According to DFT (r2SCAN), Ba6NpO8 [Fm-3m] (remark: the magnetic order is undecided) has a maximum atomic magnetic moment μ_max of 2.58 μB and a magnetization of 0.00 T. At the hybrid DFT (HSE06) level, BaW2O6 [C2/m] shows a volume per atom of 15 Å³ per atom. At the r2SCAN+U level, MnCr2O4 [Fd-3m] shows a K0 of 187 GPa. Experiment gives it a bulk modulus of 212 GPa (powder, 300 K, synchrotron XRD in helium-loaded diamond-anvil cell). At the r2SCANh level, BaTi2O5 [Pnma] (remark: without LO-TO splitting) shows a maximum zone-center phonon frequency (no LO-TO splitting) of 924 1/cm. When BaTi2O5 (C2) is measured, the highest zone-centre phonon is 881.5 cm⁻¹ (confocal Raman).